[HSE06] anhydrous calcium sulfate (CaSO4) in I41/a, point defect Ag_Ca, 1 out of 8: theoretical max. energy gap near EF = 5.627 eV, theoretical energy of the lowest unoccupied state relative to the highest occupied state = 0.465 eV, net magnetic moment of the simulation cell (spin only) = 1 μB, maximum local spin moment = 0.483 μB
[N12] CuTa2O6 in Imm2, Au substituting for Cu, 1 in 4: theoretical max. energy gap near EF = 1.143 eV, theoretical energy of the lowest unoccupied state relative to the highest occupied state = 0.000 eV; vs experiment: undoped CuTa2O6 (phase not stated): band gap 2.4 eV (approximate)
[r2SCAN] sodium wolframate (Na2WO4) in I41/amd, point defect Ta_W, 1 out of 4: theoretical max. energy gap near EF = 5.151 eV, theoretical energy of the lowest unoccupied state relative to the highest occupied state = 0.000 eV
[HISS+SOC] Sc6GaN7 in I4/mmm, point defect P_N (site 3 of 4), doped with 7.14% phosphorus (remark: doubtful: the cell isn't fully relaxed): theoretical max. energy gap near EF = 0.523 eV, theoretical energy of the lowest unoccupied state relative to the highest occupied state = 0.523 eV
[AM05] LiHg2AlSe4 in I-4: theoretical max. energy gap near EF = 0.995 eV, theoretical energy of the lowest unoccupied state relative to the highest occupied state = 0.995 eV
[r2SCAN+rVV10] NiMoF6 in R-3, neutral point defect Cu_i, 32-atom supercell: theoretical max. energy gap near EF = 1.436 eV, theoretical energy of the lowest unoccupied state relative to the highest occupied state = 0.000 eV
[r2SCAN] cotunnite hafnium(IV) oxide, point defect P_O (3-fold site), 1 out of 16 (remark: doubtful): theoretical max. energy gap near EF = 1.091 eV; vs experiment: undoped HfO2 (phase not stated): band gap 5.68 eV (approximate value)
[LDA] ZnP2O4H4 in Pmma, point defect S_O (2-fold site), 1 out of 16: theoretical max. energy gap near EF = 3.472 eV, theoretical energy of the lowest unoccupied state relative to the highest occupied state = 3.472 eV
[HSE06] In5Ga2As7 in R3m: theoretical max. energy gap near EF = 0.353 eV, theoretical energy of the lowest unoccupied state relative to the highest occupied state = 0.353 eV
[HSE06] Ga5Al3P6As2 in Cm, point defect Zn_Al (next to 3 As and 1 P), 1 out of 6: theoretical max. energy gap near EF = 1.821 eV, theoretical energy of the lowest unoccupied state relative to the highest occupied state = 0.000 eV
[DD-r2SCANH] InGaZnO4 in R3m: theoretical max. energy gap near EF = 3.737 eV, theoretical energy of the lowest unoccupied state relative to the highest occupied state = 3.737 eV; vs experiment: InGaZnO4 (R-3m): band gap 3.27 eV (powder, optical gap)
[HSE06] CsAuI4O12 in C2: theoretical max. energy gap near EF = 3.743 eV, theoretical energy of the lowest unoccupied state relative to the highest occupied state = 3.743 eV; vs experiment: band gap 2.6 eV
[r2SCAN] hafnium zirconate (HfZrO4) in I41/amd, neutral point defect Zr_Hf, 24-atom supercell: theoretical max. energy gap near EF = 3.974 eV, theoretical energy of the lowest unoccupied state relative to the highest occupied state = 3.974 eV
[HSE06] ZnMnSiO5 in P-1, point defect Fe_Mn (site 1 of 2), 1 out of 4 (remark: not the ground state): theoretical max. energy gap near EF = 2.464 eV, theoretical energy of the lowest unoccupied state relative to the highest occupied state = 2.464 eV, net magnetic moment of the simulation cell (spin only) = 13 μB, maximum local spin moment = 3.362 μB
[HSE06] Mg2Ge2PAs3 in C2, point defect Se_As (site 1 of 2), 1 out of 12: theoretical max. energy gap near EF = 1.224 eV, theoretical energy of the lowest unoccupied state relative to the highest occupied state = 0.000 eV
[HISS] In2NP in Cm: theoretical max. energy gap near EF = 0.234 eV, theoretical energy of the lowest unoccupied state relative to the highest occupied state = 0.234 eV
[r2SCAN+rVV10] Ba2IrO4 in P4/mmm (remark: not the ground state): theoretical max. energy gap near EF = 0.396 eV, theoretical energy of the lowest unoccupied state relative to the highest occupied state = 0.396 eV; vs experiment: Ba2IrO4 (I4/mmm): band gap 0.11 eV (film, 295 K, optical absorption edge)
[LDA] clinopyroxene magnesium metagermanate in C2/c, point defect Au_Mg (site 2 of 2), doped with 25% gold (remark: doubtful): theoretical max. energy gap near EF = 1.104 eV; vs experiment: undoped MgGeO3 (Pbca): optical gap 5.68 eV (polycrystal, 295 K, diffuse reflectance)
[r2SCAN] LuScTa2O8 in C2, neutral Ta vacancy (site 1 of 2), 24-atom cell: theoretical max. energy gap near EF = 2.722 eV, theoretical energy of the lowest unoccupied state relative to the highest occupied state = 0.046 eV
[r2SCAN] YTaN2O in Pmc21: theoretical max. energy gap near EF = 2.817 eV, theoretical energy of the lowest unoccupied state relative to the highest occupied state = 2.817 eV; vs experiment: YTaN2O (alloy, Pnma): band gap 2.1 eV (diffuse reflectance)
[HSE06] YScIn2N4 in P21/m, neutral point defect V_N (next to 2 In, 2 Sc and 2 Y), 32-atom supercell: theoretical max. energy gap near EF = 0.386 eV, theoretical energy of the lowest unoccupied state relative to the highest occupied state = 0.000 eV
[AM05] RbH2OF in Pnma, point defect Cl_F, 1 out of 8: theoretical max. energy gap near EF = 5.439 eV, theoretical energy of the lowest unoccupied state relative to the highest occupied state = 5.439 eV
[B3LYP] stannite-type copper zinc tin sulphide, point defect Be_Zn, 1 out of 4: theoretical max. energy gap near EF = 1.498 eV, theoretical energy of the lowest unoccupied state relative to the highest occupied state = 1.498 eV
[optB88-vdW] YHBrI in R3m, neutral I vacancy, 28-atom cell: theoretical max. energy gap near EF = 1.943 eV, theoretical energy of the lowest unoccupied state relative to the highest occupied state = 0.682 eV
[HSE06] B1 magnesium selenide, point defect Au_Mg, 1 out of 16: theoretical max. energy gap near EF = 1.464 eV, theoretical energy of the lowest unoccupied state relative to the highest occupied state = 0.000 eV; vs experiment: undoped MgSe (zinc blende, F-43m): band gap 4.05 eV (300 K)
[HISS] Mg3CdZn3O7 in Cm, neutral point defect V_Zn (site 3 of 3), 28-atom supercell (remark: doubtful): theoretical max. energy gap near EF = 1.797 eV
[r2SCAN] RbAu2AsS4 in I222, point defect Si_As, 1 out of 4: theoretical max. energy gap near EF = 1.155 eV, theoretical energy of the lowest unoccupied state relative to the highest occupied state = 0.000 eV
[HSE06] BaCdS2 in Pnma, neutral point defect V_Cd, 32-atom supercell: theoretical max. energy gap near EF = 2.811 eV, theoretical energy of the lowest unoccupied state relative to the highest occupied state = 0.000 eV
[DD-r2SCANH] K2TiWN4 in I-4: theoretical max. energy gap near EF = 3.354 eV, theoretical energy of the lowest unoccupied state relative to the highest occupied state = 3.354 eV
[RS-DDH] Cd2SnSe4 in I-42m: theoretical max. energy gap near EF = 2.090 eV, theoretical energy of the lowest unoccupied state relative to the highest occupied state = 2.090 eV
[r2SCAN] MgCd4S2Se3 in Cm, point defect Zn_Cd (site 2 of 4), 1 out of 12: theoretical max. energy gap near EF = 1.325 eV, theoretical energy of the lowest unoccupied state relative to the highest occupied state = 1.325 eV
[Hartree-Fock] PbSnS2 in C2/m, neutral Sn vacancy (site 3 of 3), 48-atom cell (remark: doubtful: the cells may differ in a second way, such as a distortion that only some of them made, so their differences needn't come from the stated change): theoretical max. energy gap near EF = 3.373 eV, theoretical energy of the lowest unoccupied state relative to the highest occupied state = 3.373 eV; vs experiment: undoped PbSnS2 (Pnma): optical gap 1.05 eV